DFT results

[Boltzmann equation in the hybrid HSE06] CuHg2GaSe4 (copper mercury gallium selenide) (#121), temperature: 300: mean phonon thermal conductivity at room temperature from Boltzmann transport with the HSE06 hybrid functional = 1.38 W/(m·K), lowest directional lattice thermal conductivity at room temperature from the Boltzmann transport equation with HSE06 = 1.07 W/(m·K), lattice thermal conductivity anisotropy ratio κ_max/κ_min at room temperature (BTE, HSE06) = 1.43, avg. phonon linewidth/frequency (300 K, BTE, HSE06) = 5.30 %, relative coherence contribution to the lattice thermal conductivity at room temperature (BTE, HSE06) = 8.00 %
[Boltzmann equation in the hybrid HSE06] CdAl4As4Se (R3m), temperature: 300, grain: 1: mean phonon thermal conductivity at room temperature from Boltzmann transport with the HSE06 hybrid functional = 16.52 W/(m·K), lowest directional lattice thermal conductivity at room temperature from the Boltzmann transport equation with HSE06 = 5.79 W/(m·K), lattice thermal conductivity anisotropy ratio κ_max/κ_min at room temperature (BTE, HSE06) = 3.78, avg. phonon linewidth/frequency (300 K, BTE, HSE06) = 0.57 %, relative coherence contribution to the lattice thermal conductivity at room temperature (BTE, HSE06) = 0.56 %, HSE06 mean phonon thermal conductivity κ_ph from the Boltzmann transport equation at room temperature and 1 nm grain size = 0.613 W/(m·K)
[Boltzmann equation in the hybrid HSE06] LaPO4 (P21/c), temperature: 300: mean phonon thermal conductivity at room temperature from Boltzmann transport with the HSE06 hybrid functional = 2.94 W/(m·K), lowest directional lattice thermal conductivity at room temperature from the Boltzmann transport equation with HSE06 = 2.44 W/(m·K), lattice thermal conductivity anisotropy ratio κ_max/κ_min at room temperature (BTE, HSE06) = 1.50, avg. phonon linewidth/frequency (300 K, BTE, HSE06) = 1.95 %, relative coherence contribution to the lattice thermal conductivity at room temperature (BTE, HSE06) = 10.87 % [observed: thermal conductivity = 3.61 W/(m K) (polycrystal, 298 K, from thermal diffusivity)]
[Boltzmann equation in the hybrid HSE06] CsAgThS3 (cesium silver thorium sulfide) (#63), temperature: 300: mean phonon thermal conductivity at room temperature from Boltzmann transport with the HSE06 hybrid functional = 1.52 W/(m·K), lowest directional lattice thermal conductivity at room temperature from the Boltzmann transport equation with HSE06 = 0.45 W/(m·K), lattice thermal conductivity anisotropy ratio κ_max/κ_min at room temperature (BTE, HSE06) = 5.80, avg. phonon linewidth/frequency (300 K, BTE, HSE06) = 2.74 %, relative coherence contribution to the lattice thermal conductivity at room temperature (BTE, HSE06) = 6.30 %
[Boltzmann equation in the hybrid HSE06] Cu2HgSiSe3S (Cm), temperature: 300: mean phonon thermal conductivity at room temperature from Boltzmann transport with the HSE06 hybrid functional = 1.44 W/(m·K), lowest directional lattice thermal conductivity at room temperature from the Boltzmann transport equation with HSE06 = 1.24 W/(m·K), lattice thermal conductivity anisotropy ratio κ_max/κ_min at room temperature (BTE, HSE06) = 1.26, avg. phonon linewidth/frequency (300 K, BTE, HSE06) = 4.34 %, relative coherence contribution to the lattice thermal conductivity at room temperature (BTE, HSE06) = 7.08 %
[Boltzmann equation in the hybrid HSE06] Ti3GeO8 (#10), temperature: 300: mean phonon thermal conductivity at room temperature from Boltzmann transport with the HSE06 hybrid functional = 5.61 W/(m·K), HSE06 lattice thermal conductivity along the least conductive direction at room temperature = 3.93 W/(m·K), κ_lat anisotropy (most conductive over least conductive direction) at room temperature in HSE06 = 2.09, HSE06 average phonon linewidth-to-frequency ratio at room temperature = 6.0 %, relative coherence contribution to the lattice thermal conductivity at room temperature (BTE, HSE06) = 18.96 %
[Boltzmann equation in the hybrid HSE06] ZrGe2O6 (#136), temperature: 300: mean phonon thermal conductivity at room temperature from Boltzmann transport with the HSE06 hybrid functional = 10.94 W/(m·K), lowest directional lattice thermal conductivity at room temperature from the Boltzmann transport equation with HSE06 = 10.20 W/(m·K), lattice thermal conductivity anisotropy ratio κ_max/κ_min at room temperature (BTE, HSE06) = 1.22, avg. phonon linewidth/frequency (300 K, BTE, HSE06) = 2.07 %, relative coherence contribution to the lattice thermal conductivity at room temperature (BTE, HSE06) = 6.82 %
[Boltzmann equation in the hybrid HSE06] MgHg2O3 (magnesium mercury oxide) (#36), temperature: 300: mean phonon thermal conductivity at room temperature from Boltzmann transport with the HSE06 hybrid functional = 0.897 W/(m·K), lowest directional lattice thermal conductivity at room temperature from the Boltzmann transport equation with HSE06 = 0.74 W/(m·K), lattice thermal conductivity anisotropy ratio κ_max/κ_min at room temperature (BTE, HSE06) = 1.50, avg. phonon linewidth/frequency (300 K, BTE, HSE06) = 7.02 %, relative coherence contribution to the lattice thermal conductivity at room temperature (BTE, HSE06) = 29.66 %
[Boltzmann equation in the hybrid HSE06] Cu3PS4 (#31), temperature: 300: mean phonon thermal conductivity at room temperature from Boltzmann transport with the HSE06 hybrid functional = 3.44 W/(m·K), avg. phonon linewidth/frequency (300 K, BTE, HSE06) = 4.32 %, relative coherence contribution to the lattice thermal conductivity at room temperature (BTE, HSE06) = 4.83 %
[Boltzmann equation in the hybrid HSE06] MgHfO3 (magnesium hafnium oxide) (#148), temperature: 300: mean phonon thermal conductivity at room temperature from Boltzmann transport with the HSE06 hybrid functional = 8.78 W/(m·K), lowest directional lattice thermal conductivity at room temperature from the Boltzmann transport equation with HSE06 = 8.77 W/(m·K), lattice thermal conductivity anisotropy ratio κ_max/κ_min at room temperature (BTE, HSE06) = 1.00, HSE06 average phonon linewidth-to-frequency ratio at room temperature = 1.9 %, relative coherence contribution to the lattice thermal conductivity at room temperature (BTE, HSE06) = 3.74 %
[Boltzmann equation in the hybrid HSE06] Sr2GeSe2S2 (#40), temperature: 300: mean phonon thermal conductivity at room temperature from Boltzmann transport with the HSE06 hybrid functional = 0.776 W/(m·K), lowest directional lattice thermal conductivity at room temperature from the Boltzmann transport equation with HSE06 = 0.76 W/(m·K), lattice thermal conductivity anisotropy ratio κ_max/κ_min at room temperature (BTE, HSE06) = 1.05, avg. phonon linewidth/frequency (300 K, BTE, HSE06) = 3.53 %, relative coherence contribution to the lattice thermal conductivity at room temperature (BTE, HSE06) = 17.95 %
[Boltzmann equation in the hybrid HSE06] chalcopyrite MgSiAs2 (#122), temperature: 300: mean phonon thermal conductivity at room temperature from Boltzmann transport with the HSE06 hybrid functional = 20.01 W/(m·K), lowest directional lattice thermal conductivity at room temperature from the Boltzmann transport equation with HSE06 = 19.90 W/(m·K), lattice thermal conductivity anisotropy ratio κ_max/κ_min at room temperature (BTE, HSE06) = 1.01, avg. phonon linewidth/frequency (300 K, BTE, HSE06) = 0.53 %, relative coherence contribution to the lattice thermal conductivity at room temperature (BTE, HSE06) = 0.62 %